Compound; Symmetry; Case; Method; Result; experiment
FeScO3; R32; at 4 GPa; HSE06; "calculated lowest direct bandgap 4.066 eV; largest single-site spin moment (m_max) 3.939 Bohr magnetons"; FeScO3 (R3c) at ambient pressure: ordered moment = 3.71 μB (for Fe, roughly, at 5 K)
A-type lanthana; -; +3% biaxial strain in the (0001) plane, other dimensions held; r2SCAN; calculated lowest direct bandgap 4.385 eV; La2O3 (C-form, Ia-3): optical gap = 5.6 eV (film, onset of strong absorption, UV absorption edge)